| formula | space group | case | functional | remark | result | experiment |
|---|---|---|---|---|---|---|
| Y3Pt2Ni | P21/m | neutral Y vacancy (next to 2 Ni and 5 Pt), 24-atom cell, from the pure elements | DFT (PBEsol) | - | E_f 3.9 eV | - |
| ordered LaIn0.5Ga0.5 | No. 123 | Sn_Ga defect, 1 of 8 replaced | MACE-MPA-0 (machine-learned potential) | - | substitution energy E_sub -0.2 eV | - |
| BeCN2 | - | thin film exposing the (100) face, with a thickness of about 9 Å, orientation given in the ordered crystal's own axes | sX-LDA | - | electron affinity 2.0 eV | - |
| Ba2MgSn6 | No. 164 | (10-10)-oriented surface, film thickness 6.0 Å | PET-MAD-S 1.6 (machine-learned potential) | - | surface energy 0.4 J/m^2 | - |
| ferrous pyrophosphate (Fe2P2O7) | No. 12 | Ge_P defect, 1 of 6 replaced | vdW-DF-cx | - | net spin magnetization integrated over the cell 25 μ_B; maximum local spin moment 3.756 μ_B | - |
| HfNb2Ge | - | thin film exposing the (001) face, about 8 Å thick, orientation given in the ordered crystal's axes, with vanadium in place of the outermost niobium | DFT (PBEsol) | - | density of states within about 0.2 eV of the Fermi energy 1.049 states/eV per atom | - |
| copper aluminate spinel | - | neutral Cu_Al defect, cell size N_atoms = 28 | r2SCAN meta-GGA | - | density of states within about 0.4 eV of the Fermi energy 0.315 states/eV per atom; spin polarisation near the Fermi level -83.40 %; net spin magnetization integrated over the cell 6 μ_B; maximum local spin moment 0.884 μ_B | - |
| RuPtP | No. 216 | (110)-oriented surface, film thickness 11.8 Å | r2SCAN meta-GGA | - | mean NN distance 2.356 angstrom; z_max − z_min of the slab's atomic positions 9.819 angstrom; smallest interatomic separation 2.280 angstrom | - |
| KMnO4 | Pnma | (001) surface, 11.1 Å film | LDA+U | doubtful: it includes the strain energy of another functional's geometry | surface energy 0.2 J/m^2 | - |
| CaAg2Ga | No. 166 | (10-10)-oriented surface, film thickness 3.9 Å | HSE06 hybrid DFT | doubtful: it includes the strain energy of another functional's geometry | surface energy 0.8 J/m^2 | - |
| ZrPd9Sb2 | No. 123 | neutral V_Pd defect (site 1 of 4), cell size N_atoms = 24 | HSE06 hybrid DFT | - | density of states within about 0.4 eV of the Fermi energy 0.372 states/eV per atom | - |
| Sc5Sb4Bi | No. 71 | - | DFT (PBEsol) | - | density of states within about 0.4 eV of the Fermi energy 0.216 states/eV per atom; modulus of rigidity (Hill average) 36.35 GPa; Hill-averaged Young's modulus 93.09 GPa; VRH Poisson's ratio 0.281 | - |
| ordered Sn0.4Ge0.6 | No. 8 | neutral V_Ge defect (next to 3 Ge and 1 Sn), cell size N_atoms = 30 | HSE06 hybrid DFT | doubtful: a label or description may not fit the structure that was computed | density of states within about 0.4 eV of the Fermi energy 0.174 states/eV per atom | - |
| Rh3Ni | No. 139 | (100)-oriented surface, film thickness 7.4 Å | HSE06 hybrid DFT | - | magnetization M 0.9 μB per atom | - |
| ZrNbV4 | F-43m | - | HSE06 hybrid DFT | - | density of states within about 0.4 eV of the Fermi energy 1.218 states/eV per atom | - |
| ordered Na0.25Li0.75H3Si2O6 | No. 1 | - | r2SCAN meta-GGA | - | highest phonon frequency at q = 0 for the cell used in the calculation 3642 cm⁻¹; ΔH_mix relative to NaH3Si2O6 (Fdd2) and LiH3Si2O6 (Fdd2) 0.482 meV per atom | - |
| CaPtAl | P-62m | - | r2SCAN meta-GGA | - | V/N 20 Å³/atom | CaPtAl (Pnma): volume 19.82 Å³/atom (293 K, diffraction) |
| CsTl2H3F6 | No. 12 | - | r2SCAN meta-GGA | - | electron effective mass m* 0.95 mₑ | - |
| MgYLuNi9 | No. 160 | - | optB88-vdW | doubtful | magnetization M 0.1 μB per atom | - |
| Cd3Ga2GeO8 | Cm | - | DD-RSH-CAM | - | calculated largest gap near EF 3.140 eV; calculated energy of the lowest unoccupied state relative to the highest occupied state 3.140 eV | - |
| Zr5Ru | No. 123 | Hf_Zr defect (site 3 of 3), 1 of 20 replaced | PET-MAD-S 1.6 (machine-learned potential) | - | substitution energy E_sub 0.1 eV | - |
| Zn3STe2 | Imm2 | (010) surface, 12.4 Å film | DFT (PBEsol) | - | electron affinity 3.7 eV | - |
| Ga3PAs2 | No. 20 | (110)-oriented surface, film thickness 10.6 Å | PET-MAD-S 1.6 (machine-learned potential) | - | surface energy 1.2 J/m^2 | - |
| Y2PdGa | No. 123 | Al_Ga defect, 1 of 8 replaced | HSE12s | - | density of states within about 0.4 eV of the Fermi energy 0.483 states/eV per atom | - |
| Ca3Zn2Ga | No. 164 | - | AM05 | - | calculated bandgap 0.0 eV | - |
| Mg2Sc3Pd4 | - | thin film exposing the (0001) face, about 9 Å thick, orientation given in the ordered crystal's axes, with zirconium in place of the outermost scandium | HSEsol | - | workfunction 2.8 eV | - |
| Sr4YTe5 | No. 87 | neutral Y_Te defect (next to 4 Sr and 2 Y), 30-atom cell, chemical potentials of the pure elements | PET-OMAD-S (machine-learned potential) | - | E_f 6.8 eV | - |
| ordered Rb1.5K0.5NaBi | No. 156 | neutral V_Bi defect (site 2 of 2), 32-atom cell, chemical potentials of the pure elements | r2SCAN+SOC | doubtful: it includes the strain energy of another functional's geometry | E_f 3.0 eV | - |
| ordered Cd0.25Hg0.5Zn0.25S | No. 160 | - | optB88-vdW | - | calculated largest gap near EF 0.253 eV; calculated energy of the lowest unoccupied state relative to the highest occupied state 0.253 eV | - |
| Co4Pd3 | No. 71 | - | r2SCAN meta-GGA | - | density of states within about 0.2 eV of the Fermi energy 0.760 states/eV per atom; spin polarisation near the Fermi level -65.08 %; maximum local spin moment 2.038 μ_B | - |
| 211 MAX phase Ti2AlC | - | Pb_Ti defect, 1 of 16 replaced | DFT (PBEsol) | - | substitution energy E_sub 4.8 eV | - |
| gallium arsenide (GaAs) | No. 136 | (100)-oriented surface, film thickness 17.3 Å | Tersoff (force field) | - | surface energy 0.6 J/m^2 | GaAs (zinc-blende, F-43m): surface energy 0.86 J/m² ((110) face) |